Simulation summary

V2NbCo3 [No. 123] by r2SCAN (remark: doubtful: it relaxed to a cell whose proportions differ from the given one's by over 8%) => density of states within about 0.2 eV of the Fermi level 0.531 states/eV per atom, spin polarisation near the Fermi level 54.00 %, shear modulus (Hill average) 90.75 GPa, Young's modulus (Hill average) 236.7 GPa, elastic constant C11 294.0 GPa, elastic constant C12 139.6 GPa
Sc5P4Se [No. 71] by MS0 => density of states within about 0.2 eV of the Fermi level 0.176 states/eV per atom
LaTiO3 [No. 74], keeping the LaGaO3 lattice by optB86b-vdW => density of states within about 0.2 eV of the Fermi level 0.440 states/eV per atom
TaNbNi [No. 129], keeping the TaNbPd lattice by r2SCAN => density of states within about 0.2 eV of the Fermi level 0.932 states/eV per atom
ordered Si2Se2.5S0.5 [No. 12] by LDA => density of states within about 0.2 eV of the Fermi level 0.259 states/eV per atom
SrRuO3 [No. 140] by r2SCAN => density of states within about 0.2 eV of the Fermi level 0.249 states/eV per atom, spin polarisation near the Fermi level -90.85 %
MnPd2 [No. 63] by PBEsol (remark: not the ground state) => density of states within about 0.2 eV of the Fermi level 0.659 states/eV per atom, spin polarisation near the Fermi level 6.19 %, shear modulus (Hill average) 42.35 GPa, Young's modulus (Hill average) 117.0 GPa, largest spin moment on one atom 3.907 μB, Poisson's ratio (Hill average) 0.382 [measured: MnPd2 (orthorhombic, Pnma): ordered moment = 4 μB (powder, for Mn, sample with 32 at% Mn, neutron diffraction)]
MnNi2Al4 [No. 166] by HISS => density of states within about 0.2 eV of the Fermi level 0.200 states/eV per atom, spin polarisation near the Fermi level 37.02 %, largest spin moment on one atom 3.877 μB
TiTaFeNi [No. 216] by r2SCAN+rVV10 (remark: doubtful) => density of states within about 0.2 eV of the Fermi level 0.882 states/eV per atom, mean Fermi velocity 3.275 10⁵ m/s, spin polarisation near the Fermi level -6.03 %, largest spin moment on one atom 1.612 μB
CoCuInSb [No. 10], +0.8% strain applied along the [010] axis by r2SCAN => density of states within about 0.2 eV of the Fermi level 0.473 states/eV per atom, energy relative to the unstrained cell 0.380 meV/atom, uniaxial stress, positive in tension 0.992 GPa
Co3Mo2Al [P4/mmm], on the lattice of Ti3Mo2Al by WC => density of states within about 0.2 eV of the Fermi level 1.076 states/eV per atom, spin polarisation near the Fermi level -17.52 %, largest spin moment on one atom 1.659 μB
LaCo2Ga2 [P4/nmm] by MS-B86bl => density of states within about 0.2 eV of the Fermi level 0.630 states/eV per atom
Co3CuAl4 [P2/m], +3.6% uniaxial strain along [001], other dimensions held by r2SCAN => density of states within about 0.2 eV of the Fermi level 0.495 states/eV per atom, energy relative to the unstrained cell 14.06 meV/atom, uniaxial stress, positive in tension 10.20 GPa
AlW4Mo5 [No. 123] by OFR2 => density of states within about 0.2 eV of the Fermi level 0.721 states/eV per atom
Sr2FeZnO6 [No. 225], 9 GPa by WC => density of states within about 0.2 eV of the Fermi level 0.427 states/eV per atom, spin polarisation near the Fermi level -79.51 %, largest spin moment on one atom 2.314 μB
Cd2EuSb2 [P-3m1] by PBEsol+SOC => density of states within about 0.2 eV of the Fermi level 0.726 states/eV per atom, largest spin moment on one atom 6.569 μB, largest orbital moment on one atom, in size 0.226 μB
V2GaSi [No. 194] by PBEsol => density of states within about 0.2 eV of the Fermi level 0.861 states/eV per atom
BaCeGe2 [Cmcm] by HSE06 => density of states within about 0.2 eV of the Fermi level 0.392 states/eV per atom, spin polarisation near the Fermi level 36.85 %, largest spin moment on one atom 1.060 μB
Ti3GaC [Pm-3m] by LDA => density of states within about 0.2 eV of the Fermi level 0.601 states/eV per atom
CaAs [No. 225] by PBEsol => density of states within about 0.2 eV of the Fermi level 1.470 states/eV per atom, mean Fermi velocity 3.104 10⁵ m/s, energy relative to the P-62m structure 338.1 meV/atom
Mg2Sc2Pt3 [No. 166] by OFR2 => density of states within about 0.2 eV of the Fermi level 0.549 states/eV per atom
MnCo3 [P-6m2], on the lattice of WCo3 by OFR2 => density of states within about 0.2 eV of the Fermi level 0.987 states/eV per atom, mean Fermi velocity 2.476 10⁵ m/s, spin polarisation near the Fermi level -58.03 %, largest spin moment on one atom 3.325 μB [measured: unstrained Co0.75Mn0.25 (alloy, Fm-3m): ordered moment = 0.6 μB (for Co, average moment)]
LiTiZr2O6 [No. 87] by v2-sregTM => density of states within about 0.2 eV of the Fermi level 0.287 states/eV per atom
CrCo2Ge [No. 225], (110)-plane biaxial strain: -4.5%, cell clamped out of plane by MVS => density of states within about 0.2 eV of the Fermi level 0.506 states/eV per atom, mean Fermi velocity 1.950 10⁵ m/s, spin polarisation near the Fermi level 92.23 %, largest spin moment on one atom 2.227 μB
Ru2AgCu5 [P3m1], +3% uniaxial strain along [0001] by r2SCAN => density of states within about 0.2 eV of the Fermi level 0.732 states/eV per atom, energy relative to the unstrained cell 7.488 meV/atom, uniaxial stress, positive in tension 6.212 GPa
Al3AsSb2 [No. 8] by PBEsol => density of states within about 0.2 eV of the Fermi level 0.479 states/eV per atom
MnPd3Ag4 [No. 71] by PBEsol => density of states within about 0.2 eV of the Fermi level 0.345 states/eV per atom, spin polarisation near the Fermi level -26.94 %, largest spin moment on one atom 3.942 μB
HfTaCN [No. 156] by HSE06 => density of states within about 0.2 eV of the Fermi level 0.332 states/eV per atom
Ga4Bi2SeS [I-4m2] by OFR2 => density of states within about 0.2 eV of the Fermi level 0.315 states/eV per atom
Ir3Si2 [No. 164], under biaxial strain of +1% in the (0001) plane by vdW-DF3-opt1 => density of states within about 0.2 eV of the Fermi level 0.207 states/eV per atom, energy relative to the unstrained cell 2.703 meV/atom, mean in-plane stress, positive in tension 3.183 GPa
AgInS2 [No. 166] by PBEsol => density of states within about 0.2 eV of the Fermi level 0.192 states/eV per atom, mean Fermi velocity 3.404 10⁵ m/s
CoPd2Zn [No. 99] by PBEsol => density of states within about 0.2 eV of the Fermi level 0.800 states/eV per atom, mean Fermi velocity 3.119 10⁵ m/s, spin polarisation near the Fermi level -53.16 %, largest spin moment on one atom 1.589 μB, magnetocrystalline anisotropy (positive for an easy axis) 0.091 meV/atom, magnetocrystalline anisotropy per volume (positive for an easy axis) 1.115 MJ/m³